DFT results

When ordered Ga0.5In0.5P (space group #46) is calculated with PET-MAD-S 1.6 (machine-learned potential), the formation energy is -0.4 eV per atom. When CrSBr (orthorhombic FeOCl-type, Pmmn) at ambient pressure is measured, the ordered moment is 3.09 μB (for Cr, 1.8 K, neutron powder diffraction). We ran HSEsol on CrSBr (space group #59) (pressurized to 4 GPa) and found that its largest spin moment on one atom is 3.070 μB. We ran PBEsol on L10 FePd (space group #123) (AFM, alternating (001) planes) and found that its volume is 13 Å³ per atom. We ran PBEsol on SnGeSi4O12 (space group #5) (-2.4% (001) biaxial strain) and found that its volume is 13 Å³ per atom. When Se (space group #12) is calculated with PBEsol, the mean distance from the Se site to its 6 nearest neighbours is 2.806 Å. We ran mBJ on beta-quartz GeO2 (remark: doubtful) and found that its hole mass (harmonic mean over directions) is 5.518 m_e. In the lab, FeP4 (C2/c) shows a volume of 14.55 Å³/atom (diffraction). When β-FeP4 is calculated with PET-OMat-S (machine-learned potential), the volume is 15 Å³ per atom. As measured, unstrained CuInSe2 (I-42d) has a volume of 24.24 Å³/atom (diffraction). We ran LDA on chalcopyrite CuInSe2 (+2.4% (100) biaxial strain) and found that its volume is 24 Å³ per atom. When NbMo3S8 (space group Imm2) (+0.8% biaxial strain in the (010) plane) is calculated with GFN1-xTB (tight binding), the volume is 18 Å³ per atom. We ran PBE on ordered Ta0.5Nb0.5W (space group #12) (C2/m-ordered, unlike-pair fraction 67%) and found that its formation energy is -0.1 eV per atom. We ran LDA (VWN) on MnFePtNi5 (space group #71) and found that its density of states within about 0.4 eV of the Fermi level is 0.936 states/eV per atom, its spin polarisation near the Fermi level is -13.07 % and its largest spin moment on one atom is 3.116 μB. Experimentally, FeSi (cubic FeSi (B20), P213) at ambient pressure has a smallest direct gap of 0.07 eV (single crystal, 7 K, spectroscopic ellipsometry). When ε-FeSi (space group #198) (pressurized to 4 GPa) is calculated with GW (G0W0@PBE) (remark: doubtful: the step to a band edge, which was taken from another method's bands, may not hold here), the calculated smallest direct gap is 0.210 eV. We ran PBE0@PBE on InGa2N3 (space group #8) (-2% (100) biaxial strain) and found that its calculated smallest direct gap is 2.307 eV. When In2Ga4ScAlSe12 (space group #1) (-0.75% (010) biaxial strain) is calculated with PBEsol, the electron effective mass is 0.18 electron masses. Experimentally, unstrained Ag2O (Pn-3m) has a band gap of 1.2 eV. When cubic Ag2O (-2.4% biaxial (001) strain at constant perpendicular cell length) is calculated with B3LYP, the calculated smallest direct gap is 1.642 eV. When ordered Mg0.2Zn0.8O (space group #82) (+1% (001) biaxial strain) is calculated with PBEsol, the lattice constant a is 7.280 Å, the lattice constant c is 4.488 Å, the density is 5.108 g/cm³, the mean distance to the nearest neighbour is 1.973 Å, the shortest distance from Zn to its first shell of neighbours is 1.976 Å and the longest distance from Zn to its first shell of neighbours is 1.982 Å.